Computed values

Compound, Symmetry, System, Functional, Remark, Result, measured
SnAuZr5Hf, #25, -, PET-OMat-S (machine-learned potential), -, formation enthalpy -0.4 eV per atom, -
LaMg2As2, #164, -, PBEsol, -, softest optical mode frequency at q = 0 (negative if unstable) 118.9 1/cm; basal-plane ρe-ph at room temperature 28.71 micro-ohm cm; phonon contribution to the c-axis resistivity at room temperature 399.0 micro-ohm cm; λep 0.331; electronic mean free path ℓ at room temperature 5.704 nm, -
MgZnO2, I41/amd, -0.8% uniaxial strain along [001], WC, -, strain-induced change in total energy 0.350 meV per atom; uniaxial stress σ (positive in tension) -1.528 GPa, -
Zn4SeS2Te, #8, [100] axis strained uniaxially by +1.2%, r2SCAN, -, volume 23 Å³ per atom, -
Ga4HgP4Se, #160, -, HSEsol+SOC, -, calculated lowest direct bandgap 1.440 eV, -
CuInBi, P63mc, on the lattice of AuInBi, r2SCAN, -, calculated E_gap 0.0 eV, -
AlCuAuZr, #216, in the unit cell of ZrNiCuAl, SOGGA11, -, softest optical mode frequency at q = 0 (negative if unstable) 123.4 1/cm, -
Ga4NAs3, #38, -, HSE06, without LO-TO splitting, highest optical phonon frequency at Γ 494 1/cm, -
CdSrO2, #123, -, MS-PBEl, -, formation enthalpy -1.7 eV per atom, -
Ga2In2S3Se, #160, -, HSE06+D3(BJ), -, calculated E_gap 1.7 eV, -
Na2KCsSe2, #99, in the unit cell of CsKNa2S2, r2SCAN0, -, calculated E_gap 4.2 eV, -
K4Sr4AsPBi2, #107, -, r2SCAN+SOC, -, volume 41 Å³ per atom, -
ZnCaSbH, #166, -, PBEsol, -, electron effective mass 0.53 m₀, -
Ga2MgSc3, #123, in the unit cell of Sc3ZnGa2, r2SCAN, -, average nearest-neighbor distance ⟨dNN⟩ 2.854 Å; mean distance between the magnesium site and the 8 closest atoms 2.976 Å, -
magnesium orthogermanate, #74, -, rigid-ion Morse (force field), without LO-TO splitting, highest optical phonon frequency at Γ 887 1/cm, "Mg2GeO4 (Fd-3m): highest zone-centre phonon = 777 cm⁻¹ (powder, Raman)"
NbCu, P4/mmm, -, r2SCAN, -, basal-plane ρλ 4.749 10⁻¹⁶ Ω m²; product of resistivity and electron mean free path along the c direction 11.55 10⁻¹⁶ Ω m², -
Hg5Mg2Se2Te5, #160, -, PBEsol, -, formation enthalpy -0.4 eV per atom, -
PtRuCuAl3, Pmm2, -, PET-OMAD-S (machine-learned potential), -, isotropic shear modulus μ (Hill approximation) 36.36 GPa; Young's modulus (Voigt–Reuss–Hill average) 100.4 GPa; polycrystalline Poisson's ratio ν (Hill average) 0.381; longitudinal sound velocity vl (polycrystalline) 4.966 km/s; vt (polycrystal) 2.181 km/s; θD^el 291.2 K, -
MoTiSi2C4, #156, under 8 GPa, HSE06, -, mean density of states in a window of roughly ±0.2 eV centred on EF 0.134 states/eV per atom, -
SrB2PtO6, R-3, "+3% biaxial strain in the (11-20) plane, other dimensions held", PBEsol, -, static dielectric constant 10, -
Pt3W, #139, under 5 GPa, MACE-MPA-0 (machine-learned potential), -, softest optical mode frequency at q = 0 (negative if unstable) 100.5 1/cm, -
Ge2Si3, #160, -, PET-OMat-S (machine-learned potential), -, volume 22 Å³ per atom, -
Mg2CaEuBa2, #139, -, PBEsol, not the ground state, softest optical mode frequency at q = 0 (negative if unstable) 42.17 1/cm, -
Ru2Ni2CaBaGe4, #21, -, vdW-DF3-opt1, -, "mean density of states in a window of roughly ±0.4 eV centred on EF 0.453 states/eV per atom; energy of mixing ΔE_mix (reference states: CaNiRuGe2 and BaNiRuGe2, both in space group I-4m2) 39.58 meV per atom", -